| compound | space group | case | lab value | method | remark | result |
|---|---|---|---|---|---|---|
| RuGa2 | Fddd | at 1.5 GPa | - | r2SCAN | - | mean atomic volume 13.9 A^3/atom |
| trigonal Cd$_3$SSe$_2$ | P3m1, No. 156 | - | - | MVS | - | calculated minimum direct band gap 1.833 eV |
| CaTlInCl4 | Cm | - | - | r²SCAN+rVV10+SOC | - | mean atomic volume 29.0 A^3/atom |
| orthorhombic ordered In$_{0.8}$Al$_{0.2}$P | Imm2, No. 44 | - | - | mBEEF | doubtful: the cell isn't fully relaxed | m$_h$* (harmonic average over directions) 0.254 m0 |
| Ti3CuRh2 | P4/mmm | - | - | PBEsol+SOC | - | electronic density of states near the Fermi level (within about 0.2 eV) 1.141 states/eV per atom |
| tetragonal Rb$_2$CdO$_2$ | I4/mmm, No. 139 | - | - | HSE06 | - | calculated minimum direct band gap 2.920 eV |
| wurtzite ZnTe | P63mc | - | - | SOGGA | - | E − E$_{ZB}$ 5.51 meV atom⁻¹ |
| rhombohedral ScZn$_3$AlO$_6$ | R3m, No. 160 | - | - | LDA | - | mean atomic volume 10.9 A^3/atom |
| HfNbSnC | P-3m1 | - | - | r²SCAN+SOC | - | electronic density of states near the Fermi level (within about 0.2 eV) 0.341 states/eV per atom |
| trigonal ordered Ge$_{0.5}$Si$_{2.5}$C | P3m1, No. 156 | - | - | HSE06 | - | formation energy from the elements 0.40 eV per atom |
| trigonal NbTaS$_3$Te | P3m1, No. 156 | on the lattice of NbVS3Te | - | rVV10 | - | average nearest-neighbor distance 2.544 Å; average of the 3 shortest interatomic distances from the Ta site 2.460 Å |
| monoclinic ordered Si$_{1.5}$Ge$_{0.5}$C$_3$ | Cm, No. 8 | - | - | RS-DDH | - | calculated energy band gap 1.33 eV |
| Rh4Ni2AlIn5 | I4/mmm | - | - | MACE-MPA-0 (machine-learned potential) | - | single-crystal elastic constant C44 70.79 GPa; Voigt-Reuss-Hill Poisson ratio ν$_{VRH}$ 0.353; v$_L$ (polycrystal) 4.522 km/s; transverse wave speed c$_T$ in a polycrystalline solid 2.157 km/s; elastic-constant Debye temperature T$_D$ 286.7 K |
| cubic TiIrZn$_2$ | F-43m, No. 216 | - | - | LAK | - | electronic density of states near the Fermi level (within about 0.2 eV) 0.723 states/eV per atom; mean Fermi velocity ⟨v$_F$⟩ 3.451 10⁵ m/s |
| cubic MgAuCuSn | F-43m, No. 216 | on the lattice of MgNiCuSn | - | r2SCAN | without LO-TO splitting | highest optical phonon frequency at Γ 289 cm-1 |
| orthorhombic CdBe$_3$S$_3$Se | Pmm2, No. 25 | +3% uniaxial strain along [100], other dimensions held | - | PBEsol | - | lowest ω$_{opt}$(Γ) (< 0 if imaginary) 68.17 cm-1 |
| hexagonal ZnO (zinc oxide) | P6$_3$mc, No. 186 | - | ZnO (hexagonal, P63mc): formation enthalpy -350.5 kJ/mol (298 K) | r2SCAN | - | formation energy from the elements -1.63 eV per atom |
| Au (gold) | - | +1% uniaxial strain along [110] | unstrained Au (Fm-3m): volume 16.88 Å³/atom (293 K, diffraction) | WC | - | mean atomic volume 17.2 A^3/atom |
| trigonal Zr$_2$NbN$_3$ | P-3m1, No. 164 | - | - | HSE06 | - | calculated energy band gap 0.00 eV |
| Y6P3TeSe2 | C2/m | on the lattice of Sc6P3TeSe2 | - | LDA | - | electronic density of states near the Fermi level (within about 0.4 eV) 0.302 states/eV per atom |
| cubic ordered Sn$_{0.625}$Si$_{0.375}$ | P-43m, No. 215 | - | - | PET-OMat-S (machine-learned potential) | - | formation energy from the elements 0.15 eV per atom |
| rhombohedral MgCd$_3$Zn$_3$Se$_7$ | R3m, No. 160 | - | - | r2SCAN | - | formation energy from the elements -0.87 eV per atom |
| RbNaZn2Sb2 | P-3m1 | - | - | PET-OMat-S (machine-learned potential) | - | single-crystal elastic constant C44 10.29 GPa; Voigt-Reuss-Hill Poisson ratio ν$_{VRH}$ 0.202; v$_L$ (polycrystal) 3.309 km/s; transverse wave speed c$_T$ in a polycrystalline solid 2.022 km/s; elastic-constant Debye temperature T$_D$ 212.4 K |
| tetragonal La$_4$Cu$_2$O | I4/mmm, No. 139 | - | - | HSE06 | - | formation energy from the elements -0.89 eV per atom |